At the r2SCAN level, GeSc₂SeTe₃ in Imm2, #44 (external pressure of 1.5 GPa) shows a cell volume per atom of 27.2 Å³ per atom.

According to GW (G0W0 from PBE), cubic SrF2 in Fm-3m (-1.6% biaxial strain in the (110) plane) has a calculated Eg^dir of 10.35 eV.

At the rev-vdW-DF2 level, W₄PCl in P4mm, #99 shows a ΔEf of 0.05 eV/atom.

According to SevenNet-l3i5 (machine-learned potential), SrCaZr₂O₆ in I4̄2m, #121 (under uniaxial strain of +2% in the [001] direction) has a strain energy of 4.996 meV/atom and an axial stress under uniaxial loading (tensile positive) of 5.580 GPa.

At the PBEsol level, BaCaF4 in R-3m (on the lattice of SrCaF4) (remark: without LO-TO splitting) shows a highest-frequency Γ mode without LO–TO splitting of 388 1/cm.

At the AM05 level, AlPt2 in I4/mmm (remark: doubtful) shows an average band velocity magnitude at EF of 8.229 10⁵ m/s.

According to PBEsol, Na₂MgSe₂ in Ibam, #72 (under uniaxial strain of +2.4% in the [001] direction) has a strain energy of 0.975 meV/atom and an axial stress under uniaxial loading (tensile positive) of 0.670 GPa.

According to MACE-MPA-0+D3(BJ) (machine-learned potential), PrSc₃B₄O₁₂ in R32, #155 has a cell volume per atom of 11.1 Å³ per atom. When PrSc3B4O12 (C2/c) is measured, the volume is 11.00 Å³/atom (diffraction).

At the r2SCAN level, Zr2As3PS12 in Pm shows a lattice parameter a of 6.995 Å, a b lattice parameter of 9.656 Å, a unit cell dimension c of 7.190 Å, a ρ of 2.815 g/cm³, an average distance from each atom to its closest neighbor of 2.165 Å and a β (conventional cell) of 91.80 deg.

According to PBE, a sheet of CuSnO₂ has an electron work function of 5.15 eV.

At the PBE level, PrFe₃Ni₆As₅ in Ama2, #40 shows a ΔEf of -0.36 eV/atom.

At the SevenNet-0+D3(BJ) (machine-learned potential) level, RbGa₃ in I4̄m2, #119 ((100) in-plane biaxial strain of +1.2%) shows a cell volume per atom of 25.1 Å³ per atom.

According to PBEsol, CoPt₂Ni in Pmmm, #47 has a mean density of states in a window of roughly ±0.2 eV centred on EF of 1.179 states/eV per atom, an average band velocity magnitude at EF of 3.058 10⁵ m/s, a spin polarization near EF of -58.11 % and a highest spin moment of any atom of 1.960 μ_B.

At the MACE-MPA-0 (machine-learned potential) level, Hf₃ZrN₄ in Pm3̄m, #221 shows a bulk elastic modulus of 275 GPa.

At the GW (G0W0 from LDA) level, wurtzite CuCl ((0001) in-plane biaxial strain of -0.5%) shows a calculated Eg^dir of 1.567 eV. Measurements on unstrained CuCl (F-43m) find a band gap of 3.4 eV (direct).

At the PBE level, SmB₅P in P4mm, #99 shows a cell volume per atom of 11.6 Å³ per atom.